First-principles data

crystal, symmetry, case, functional, remark, result, experiment
Sr2CuO2I2, "I4/mmm, No. 139", -, DFT (LDA), -, mean atomic volume 21 Å^3/atom, -
MgSiP2, "Pna21, No. 33", -, DFT-PBE, -, formation energy -0.4 eV atom⁻¹, -
CoCu2Al3, "P4/mmm, No. 123", -, DFT-PBEsol, -, "density ρ 5.985 g/cm^3; ⟨dNN⟩ 2.503 Å; a-axis lattice constant 2.886 Å; unit-cell edge length c 8.890 Å; ⟨dNN⟩ (Co site, 14-fold coordination) 2.640 Å", -
MnPt3, "Pm-3m, No. 221", at the lattice parameters of MnNi3, DFT-PBE, -, magnetic moment 0.9 Bohr magnetons per atom, "unstrained MnPt3 (Cu3Au type, Pm-3m): saturation moment per atom = 1.03 μB (77 K)"
CuIn2Al3O8, "Cm, No. 8", ε_biax = +1.6% in the (001) plane, DFT (LDA), -, magnetic moment 0.0 Bohr magnetons per atom, -
Co2ZrSn2, I4/mmm, -, MACE-MPA-0 (machine-learned potential), -, mean atomic volume 18 Å^3/atom, -
Al2B3N3P2, "Cm, No. 8", -, DFT-PBE, -, "computed direct gap Eg,dir 1.568 eV", -
Pb2TiRuO6, "I4/m, No. 87", -, hybrid DFT (HSE06), -, largest local spin magnetic moment μ_spin 1.171 Bohr magnetons, -
zinc-blende AlP, "F-43m, No. 216", "+2.25% biaxial strain parallel to (001), zero out-of-plane strain", GW (G0W0@PBEsol), -, "computed direct gap Eg,dir 3.500 eV", unstrained AlP (F-43m): smallest direct gap = 3.62 eV
GaAl2N3, "P3m1, No. 156", +4.5% [11-20]/[1-100] shear strain, HSE06@PBE, -, computed energy gap 4.1 eV, "GaAl2N3 (alloy, P63mc): band gap = 4.87 eV (film, optical transmittance and reflectance)"
TiWO5, "Cc, No. 9", ε_biax = +2.4% in the (100) plane, DFT-PBE, doubtful, electron effective mass m* 1.63 mₑ, -
GeSi5, "C2/m, No. 12", -1% axial strain in the [001] direction, DFT-PBE, -, mean atomic volume 21 Å^3/atom, -
Sc3InGa2N6, C2/m, C2/m order with 53% unlike pairs, PET-OMAD-S (machine-learned potential), -, mean atomic volume 11 Å^3/atom, -
Zn3S2Se, "P3m1, No. 156", ε_biax = -1% in the (0001) plane, DFT-PBEsol, -, total energy per atom referenced to zero strain 2.251 meV per atom; mean in-plane normal stress in the tension-positive convention -1.529 GPa, -
In3Se2S, "Cm, No. 8", -, HSE06@PBE, -, "computed direct gap Eg,dir 1.060 eV", -
In6Se5S, -, "sheet, +2.4% biaxial strain in its plane", revPBE, doubtful, ionisation energy 5.8 eV, -